| Compound | Symmetry | Case | lab value | Theory | Remark | Result |
|---|---|---|---|---|---|---|
| monoclinic NbSn$_{2}$Te$_{6}$ (niobium tin telluride) | C2/m, No. 12 | - | - | DFT-HSE06 | - | average DOS within approximately ±0.2 eV of the Fermi level 0.523 states/eV per atom |
| tetragonal Ca-Ta-Nb-Ru compound CaTaNbRu$_{3}$ | I4/mmm, No. 139 | - | - | SCAN+rVV10 | - | average DOS within approximately ±0.4 eV of the Fermi level 0.533 states/eV per atom |
| CoNi2Cd | P4/mmm | - | - | DFT-PBEsol | - | volumetric mass density 9.591 g/cm3; mean nearest-neighbour distance 2.479 Å; a-axis length 2.687 Å; lattice constant c 6.925 Å; mean bond length between the Cd site and its 12 nearest neighbours 2.725 Å |
| monoclinic LiAgPb$_{2}$S$_{3}$ (lithium silver lead sulfide) | Cm, No. 8 | - | - | PET-MAD-S 1.6 (machine-learned potential) | - | lowest optical-branch frequency at the BZ center (negative for an imaginary mode) 38.61 cm-1 |
| tetragonal Mg-Ni-Au compound Mg$_{3}$NiAu$_{2}$ | P4/mmm, No. 123 | - | - | DFT-r2SCAN | - | formation energy per atom -0.44 eV/atom |
| hexagonal Ta-Co compound TaCo$_{5}$ | P$\bar{6}$2m, No. 189 | constrained to the TaCu$_{5}$ lattice | - | DFT-PBEsol | - | average DOS within approximately ±0.2 eV of the Fermi level 1.241 states/eV per atom; spin polarization around the Fermi energy -41.86 %; largest atomic spin magnetic moment 1.121 Bohr magnetons |
| monoclinic CsBe$_{2}$I$_{5}$ (cesium beryllium iodide) | C2, No. 5 | - | - | DFT-HSE06 | - | formation energy per atom -1.04 eV/atom |
| hexagonal Zr$_{2}$SiC | P6$_{3}$/mmc, No. 194 | - | - | WC | - | average DOS within approximately ±0.2 eV of the Fermi level 0.364 states/eV per atom |
| triclinic Hf$_{3}$PtSe$_{8}$ (hafnium platinum selenide) | P$\bar{1}$, No. 2 | ordered P$\bar{1}$ structure | - | HSE06+D3(BJ) | doubtful: it includes the strain energy of another functional's geometry | relative energy E$_{rel}$ (reference: C2/m ordering) 30.04 meV/atom |
| trigonal Ge$_{5}$Si$_{10}$C | P3m1, No. 156 | under biaxial strain of -1% in the (0001) plane | - | DFT-PBEsol | - | mean atomic volume 19.4 A^3/atom |
| MnAu5Ag2 | I4/mmm | - | - | DFT-HSE06 | - | average DOS within approximately ±0.2 eV of the Fermi level 0.238 states/eV per atom; spin polarization around the Fermi energy 2.94 %; largest atomic spin magnetic moment 4.542 Bohr magnetons |
| rhombohedral La-Zn-In compound La$_{4}$Zn$_{2}$In | R$\bar{3}$m, No. 166 | - | - | DFT-HSE06 | - | mean atomic volume 30.4 A^3/atom |
| monoclinic Co-Pd-Au-Sn compound CoPd$_{3}$Au$_{2}$Sn$_{8}$ | Pm, No. 6 | - | - | DFT-PBEsol | - | mean atomic volume 20.9 A^3/atom |
| orthorhombic TiCo$_{6}$Si$_{5}$ (titanium cobalt silicide) | Cmmm, No. 65 | - | - | DFT-PBEsol | - | mean atomic volume 10.7 A^3/atom |
| monoclinic C$_{14}$H$_{8}$Se$_{2}$ | P2$_{1}$/c, No. 14 | under biaxial strain of +2% in the (100) plane | - | HSE06+D3(BJ) | - | computed E$_{gap}$ 3.18 eV |
| monoclinic Hf-Pt-Pd compound Hf$_{4}$Pt$_{3}$Pd | Pm, No. 6 | - | - | DFT-HSE06 | - | mean atomic volume 18.6 A^3/atom |
| rhombohedral V-Mo compound V$_{2}$Mo$_{3}$ | R$\bar{3}$m, No. 166 | - | - | DFT-PBEsol | - | formation energy per atom -0.13 eV/atom |
| cubic Ru-Co-Ag compound Ru$_{6}$CoAg | Pm$\bar{3}$, No. 200 | - | - | DFT-r2SCAN | - | formation energy per atom 0.59 eV/atom |
| tetragonal K$_{2}$MgBr$_{2}$Cl$_{2}$ | I4/mmm, No. 139 | - | - | DFT-HSE06 | - | computed direct gap E$_{g}$,dir 5.675 eV; hole effective mass m$_{h}$* harmonically averaged over directions 1.802 m0 |
| triclinic C$_{12}$H$_{10}$CuN$_{12}$ | P$\bar{1}$, No. 2 | under biaxial strain of -0.75% in the (001) plane | unstrained C12H10CuN12 (P-1): volume = 10.92 Å³/atom (293 K, diffraction) | r²SCAN+D3(BJ) | - | mean atomic volume 10.3 A^3/atom |
| cubic NaSrHfNbO$_{6}$ | F$\bar{4}$3m, No. 216 | - | - | DFT-HSE06 | - | computed E$_{gap}$ 4.01 eV |
| orthorhombic N | Immm, No. 71 | under 3 GPa | - | rev-vdW-DF2 | - | median optical transition energy 10.24 eV |
| ScICl | P1 | Cm order | - | r²SCAN+D3(BJ) | doubtful: it includes the strain energy of another functional's geometry | relative energy E$_{rel}$ (reference: C2/m ordering) 3.125 meV/atom |
| monoclinic BiS$_{2}$ (bismuth sulfide) | C2/m, No. 12 | [001] axis strained uniaxially by -1.6% | - | r²SCAN+D3(BJ) | doubtful | hole effective mass m$_{h}$* harmonically averaged over directions 0.325 m0 |
| rhombohedral PbMoF$_{6}$ (lead molybdenum fluoride) | R$\bar{3}$, No. 148 | - | - | DFT-r2SCAN | doubtful: two programs disagree under PBEsol | volumetric mass density 5.213 g/cm3; a-axis length 5.424 Å; lattice constant c 15.65 Å |
| hexagonal MgZrTe$_{2}$ (magnesium zirconium telluride) | P6$_{3}$/mmc, No. 194 | - | - | mBEEF | - | formation energy per atom -0.87 eV/atom |
| orthorhombic C$_{10}$H$_{4}$F$_{2}$O$_{2}$Se | Pnma, No. 62 | - | - | r²SCAN+D3(BJ) | - | formation energy per atom -0.28 eV/atom |
| Ba2Y2O4IBr | P4mm | - | - | BEEF-vdW | - | computed direct gap E$_{g}$,dir 2.895 eV |
| trigonal Ag-Hf-Rh compound Ag$_{3}$HfRh$_{8}$ | P3m1, No. 156 | - | - | DFT-HSE06 | - | formation energy per atom -0.10 eV/atom |
| orthorhombic Li$_{3}$NpO$_{4}$ (lithium neptunium oxide) | Fmmm, No. 69 | - | - | DFT-r2SCAN | - | largest atomic spin magnetic moment 1.734 Bohr magnetons |
| cubic Pb$_{2}$AlNbO$_{6}$ (lead aluminum niobium oxide) | Fm$\bar{3}$m, No. 225 | - | - | DFT (LDA) | - | mean atomic volume 11.6 A^3/atom |
| triclinic TeSe | P1, No. 1 | - | - | AM05 | - | VRH shear modulus G 17.64 GPa; VRH Young's modulus 42.63 GPa; Hill-averaged Poisson ratio 0.209; polycrystalline longitudinal elastic wave velocity v$_{l}$ 2.823 km/s; v$_{t}$ (polycrystal) 1.712 km/s |